Simulation summary

## diphosphorus pentoxide (P41212, tetragonal)
r2SCAN meta-GGA results
average volume per atom: 10.0 Å³/atom
observed: P2O5 (Pnma): volume 11.69 Å³/atom (diffraction)

## Cu11MnO16P3Si (P1, triclinic)
r2SCANh results
average volume per atom: 11.5 Å³/atom

## Lu2O7Sc3 (C2/m, monoclinic)
r2SCAN meta-GGA results
average volume per atom: 11.5 Å³/atom

## O4Pb2V (P42/mbc, tetragonal)
r2SCAN meta-GGA results
average volume per atom: 15.8 Å³/atom

## B2Be3Ga4N12Si3 (Pc, monoclinic)
HSE06 hybrid DFT results
average volume per atom: 8.7 Å³/atom

## BiLi2O6Sb (C2, monoclinic)
HSE06 hybrid DFT results
average volume per atom: 12.2 Å³/atom

## NdCuO3 (Pnma)
r2SCAN meta-GGA results
average volume per atom: 12.2 Å³/atom

## Ba3(O2)4 (P-1)
r2SCAN+rVV10 results
average volume per atom: 16.4 Å³/atom

## Ca12Y18ZnGe18 (R-3m)
r2SCAN meta-GGA results
average volume per atom: 25.6 Å³/atom

## Ge5La3 (R32, rhombohedral)
r2SCAN meta-GGA results
average volume per atom: 24.9 Å³/atom

## Ir3SrTe6 (P-31m, trigonal)
r2SCAN meta-GGA results
average volume per atom: 30.4 Å³/atom

## tetrapalladium sulfide (I4/mmm, tetragonal)
r2SCAN meta-GGA results
average volume per atom: 15.9 Å³/atom

## CuNb4Se8 (C2/m, monoclinic)
r2SCAN+rVV10 results
average volume per atom: 20.6 Å³/atom

## Nd12ScMg45 (R-3m)
r2SCAN meta-GGA results
average volume per atom: 25.9 Å³/atom

## AgRh2Se4 (Fd-3m, cubic)
r2SCAN+rVV10 results
average volume per atom: 20.9 Å³/atom

## FeNi3Pt2 (Cmmm, orthorhombic)
r2SCAN meta-GGA results
average volume per atom: 12.5 Å³/atom